Computed values

1. ZrFe2SrO6 (space group Pmn21): WC (remark: not the ground state) net spin moment 0.6 Bohr magnetons per atom
2. nickel: DFT (PBEsol) (remark: doubtful) net spin moment 0.6 Bohr magnetons per atom; vs measured: saturation moment per atom 0.606 μB (extrapolated to 0 K)
3. FeKAs (space group P4/nmm): DFT-LDA net spin moment 0.0 Bohr magnetons per atom
4. Co3FeGe(001) (space group Cmcm), 4.0 Å film: r2SCAN+rVV10 net spin moment 1.7 Bohr magnetons per atom
5. Zn2Pd3Ti(110) (space group P4/mmm), 8.1 Å film: r2SCAN+D3(BJ)-ATM net spin moment 0.2 Bohr magnetons per atom
6. PdFeYSi2(100) (space group I-4m2), 7.9 Å film: DFT (PBEsol) net spin moment 0.1 Bohr magnetons per atom
7. UCu2Si2 (space group I4/mmm), (100) surface, 3.9 Å film: DFT-LDA net spin moment 0.5 Bohr magnetons per atom
8. β-YF3-type gadolinium fluoride: r2SCAN meta-GGA net spin moment 1.8 Bohr magnetons per atom; vs measured: saturation moment per atom 1.75 μB (powder, 2 K, VSM magnetometry)
9. fcc cobalt(111), 10.0 Å film: DFT (PBEsol) net spin moment 1.6 Bohr magnetons per atom
10. Pd3Mn2(001) (space group I4/mmm), 15.5 Å film: BLYP (remark: not the ground state) net spin moment 1.8 Bohr magnetons per atom
11. Co8Ir(001) (space group I4/mmm), 7.0 Å film: HSEsol (remark: doubtful: the cells may be in different spin or electronic states, so their differences needn't come from the stated change) net spin moment 1.9 Bohr magnetons per atom
12. Al2PtRh2IrMn2 (space group P-4m2): N12 net spin moment 1.1 Bohr magnetons per atom
13. FrCrSe2, (11-20) film, about 8 Å thick (on the ordered crystal's own axes): DFT (PBEsol) net spin moment 0.8 Bohr magnetons per atom
14. Al2AgMn(110) (space group P4/mmm), 7.9 Å film: HSE06 hybrid DFT net spin moment 0.9 Bohr magnetons per atom
15. In3Pt2PdU3 (space group P-6): DFT (PBEsol) net spin moment 0.7 Bohr magnetons per atom
16. Rh2EuGe2 (space group I4/mmm): DFT (PBEsol) net spin moment 1.4 Bohr magnetons per atom
17. Zn6NbTi5 (space group Immm): HSEsol (remark: doubtful) net spin moment 0.3 Bohr magnetons per atom
18. VZrSe4 (space group P2/m), 2D sheet, 1 layer: HSE06+D3(BJ) net spin moment 0.2 Bohr magnetons per atom
19. RuHfPb2O6(100) (space group I4/m), 5.6 Å film: r2SCAN meta-GGA (remark: doubtful: the run may have ended in a false, metastable or unconverged electronic or spin state) net spin moment 0.0 Bohr magnetons per atom
20. strontium iron niobate(010) (space group P21/c), 5.6 Å film: r2SCAN+rVV10 (remark: not the ground state) net spin moment 0.5 Bohr magnetons per atom
21. SnVHfS6 (space group Cm), 2D sheet, 1 layer: HSE06+D3(BJ) net spin moment 0.1 Bohr magnetons per atom
22. Sn2NiF6 (space group P-3), (10-10) surface, 5.1 Å film: PBEsol+U net spin moment 0.2 Bohr magnetons per atom
23. PdCrAs(001) (space group Pnma), 15.1 Å film: HSE06 hybrid DFT net spin moment 1.1 Bohr magnetons per atom
24. PtMnGe(11-20) (space group P-6m2), 4.2 Å film: r2SCAN meta-GGA net spin moment 1.4 Bohr magnetons per atom
25. NiLaO3(010) (space group C2/c), 8.2 Å film: r2SCAN meta-GGA net spin moment 0.2 Bohr magnetons per atom
26. FeTaTe2 (space group P3m1), 2D sheet, 2 layers: r2SCAN+rVV10 net spin moment 0.2 Bohr magnetons per atom
27. NiNaRb2F6 (space group Fm-3m): r2SCAN+rVV10 (remark: doubtful: the run may have ended in a false, metastable or unconverged electronic or spin state) net spin moment 0.3 Bohr magnetons per atom
28. CuAgF3(100) (space group Pnma), 8.3 Å film: HISS (remark: doubtful) net spin moment 0.2 Bohr magnetons per atom
29. MnCs2Cl6(110) (space group Fm-3m), 14.3 Å film: HSE06 hybrid DFT net spin moment 0.3 Bohr magnetons per atom
30. MnTe2S6 (space group C2/m): HSEsol net spin moment 0.3 Bohr magnetons per atom
31. AuFeSr2O6(11-20) (space group R-3), 8.4 Å film: r2SCAN meta-GGA (remark: not the ground state) net spin moment 0.3 Bohr magnetons per atom
32. VMoWSe6 (space group Cm), 2D sheet, 1 layer: HSE06+D3(BJ) net spin moment 0.1 Bohr magnetons per atom